First-principles data

Cu2AlGaO4 (space group P-3m1), superlattice period 1 + 1 by PBEsol => mean atomic volume 10 Å³ per atom
Rb2CaMgSb2 (space group P-4m2) by PET-OMat-S (machine-learned potential) => mean atomic volume 38 Å³ per atom
MoWAg2CuAl3 (space group Pm), superlattice period 2 + 2 by PET-MAD-S 1.6 (machine-learned potential) => mean atomic volume 15 Å³ per atom
indium bismuthide (InBi) (space group P4/nmm) by PET-OMAD-S (machine-learned potential) => mean atomic volume 29 Å³ per atom [experimental value: volume 29.88 Å³/atom (diffraction)]
PtCu3 (space group R-3m) by r²SCAN => mean atomic volume 13 Å³ per atom
AuMnS2 (space group P2/c) by MACE-MPA-0 (machine-learned potential) => mean atomic volume 19 Å³ per atom
Li2Nb2FeRuPb2 (space group P-4m2), superlattice period 1 + 1 by r²SCAN => mean atomic volume 16 Å³ per atom
Au4In4SnBi (space group P3m1), superlattice period 1 + 1 by PBEsol => mean atomic volume 24 Å³ per atom
MgLa2CN (space group Cmmm), superlattice period 1 + 1 by PET-OMAD-S (machine-learned potential) => mean atomic volume 20 Å³ per atom
B19 WIr (space group Pmma) by r²SCAN => mean atomic volume 15 Å³ per atom [experimental value: volume 14.78 Å³/atom (diffraction)]
ZnCoPd6 (space group P-6m2), 1 + 1 superlattice by PBEsol => mean atomic volume 14 Å³ per atom
BaSrMgZnSi2 (space group Pmm2), 1 + 1 superlattice by PBEsol => mean atomic volume 25 Å³ per atom